geikielite (MgTiO3) (R-3) by rVV10 => lattice parameter along the a axis 5.106 angstrom, cell length c 14.026 angstrom [measured: a = 5.054, c = 13.898 Å (geikielite, ilmenite type, 299 K, X-ray diffraction)]
C15 YIr2 by HSE06+D3 => mean atomic volume 17.0 Å³/atom [measured: volume 17.75 Å³/atom (diffraction)]